Calculated properties

Q: What does Hartree-Fock give for trigonal AlAs<sub>4</sub>BGa<sub>2</sub> in P3m1?
A: The theoretical smallest direct gap is 5.849 eV.

Task: estimate the DD-r2SCANH result for CdSiBr6 in R-3.
Answer: theoretical smallest direct gap 2.897 eV

In experiments on unstrained Ca2Si (Pnma), the band gap is 0.9 eV (298 K).
Task: estimate the M05 result for Ca2Si in Fm-3m (+4.5% uniaxial strain along [001], other dimensions held).
Answer: theoretical smallest direct gap 1.638 eV

Q: What does PBEsol give for SiS2 in Pna21 (+1.5% biaxial strain in the (001) plane)?
A: The theoretical smallest direct gap is 3.090 eV.

Task: estimate the HSE06 result for rhombohedral Be<sub>3</sub>SeTe<sub>4</sub>Zn<sub>2</sub> in R3m (uniaxial [11-20] strain of -2.25%, laterally clamped).
Answer: theoretical smallest direct gap 2.120 eV

Task: estimate the DD-r2SCANH result for YAgSSe in Cmm2.
Answer: theoretical smallest direct gap 2.113 eV

Task: estimate the DSH+SOC result for Rb2LiTlI4 in P2/m, No. 10.
Answer: theoretical smallest direct gap 4.925 eV

Q: What does TPSSh give for orthorhombic ordered Sc<sub>0.4</sub>Ga<sub>0.6</sub>N in Imm2?
A: The theoretical smallest direct gap is 3.239 eV.

Task: estimate the HSE06 result for rhombohedral AsKLi<sub>6</sub>O<sub>6</sub> in R-3m.
Answer: theoretical smallest direct gap 4.835 eV

Task: estimate the HSE06 result for tetragonal Ga<sub>2</sub>LiRbS<sub>4</sub> in I-4.
Answer: theoretical smallest direct gap 3.544 eV

Q: What does r²SCAN give for cubic AuCa<sub>2</sub>Sb in Fm-3m?
A: The theoretical smallest direct gap is 0.511 eV.

Q: What does PBEsol give for monoclinic N<sub>4</sub>SnY<sub>2</sub>Zn in Pm?
A: The theoretical smallest direct gap is 0.184 eV.

Q: What does DD-RSH-CAM give for Cs4BeAs2 in R-3m?
A: The theoretical smallest direct gap is 2.385 eV.

Q: What does r2SCANh+SOC give for Cd2Zn5S5Te2 in R3m?
A: The theoretical smallest direct gap is 0.818 eV.

Task: estimate the PBEsol result for orthorhombic Be<sub>2</sub>CdSe<sub>2</sub>Te<sub>2</sub>Zn in Pmm2.
Answer: theoretical smallest direct gap 1.220 eV

Q: What does M05 give for Zn3Se2Te in Pmm2?
A: The theoretical smallest direct gap is 2.909 eV.

Task: estimate the HSE06 result for orthorhombic Al<sub>3</sub>As<sub>2</sub>P in Imm2.
Answer: theoretical smallest direct gap 2.293 eV

Task: estimate the HSE06 result for Al2PSb in R3m (+2.25% uniaxial strain along [0001], other dimensions held).
Answer: theoretical smallest direct gap 1.179 eV, energy difference ΔE with respect to the unstrained lattice 5.429 meV per atom and longitudinal stress in uniaxial tension (+) or compression (−) 3.091 GPa

When NbO4Sc (P2/c) is measured, the optical gap is 4.8 eV (from a fit with excitons, not a Tauc plot, at room temperature, by diffuse reflectance, on a powder).
Task: estimate the HISS result for monoclinic NbO<sub>4</sub>Sc in C2/m.
Answer: theoretical smallest direct gap 6.134 eV

Q: What does optB86b-vdW give for rhombohedral ordered CdS<sub>0.5</sub>Se<sub>0.5</sub> in R3m ((0001) in-plane biaxial strain of -3%)?
A: The theoretical smallest direct gap is 0.488 eV.

Task: estimate the HISS result for rhombohedral Cd<sub>4</sub>HgSe<sub>2</sub>Te<sub>3</sub> in R3m (in the HgZn<sub>4</sub>Se<sub>2</sub>Te<sub>3</sub> lattice).
Answer: theoretical smallest direct gap 1.352 eV

Q: What does HSE06 give for monoclinic CdS<sub>2</sub>Sn in C2?
A: The theoretical smallest direct gap is 1.722 eV and the m<sub>h</sub>* (harmonic average over directions) is 0.373 m₀.

Experiment gives unstrained MgO (magnesia, Fm-3m) a band gap of 7.8 eV.
Task: estimate the PBE0 result for MgO (uniaxial [110] strain of +1.6%, laterally clamped).
Answer: theoretical smallest direct gap 7.005 eV

Task: estimate the HSE06 result for hexagonal BaCCaF<sub>2</sub>O<sub>3</sub> in P6<sub>3</sub>/mmc.
Answer: theoretical smallest direct gap 6.924 eV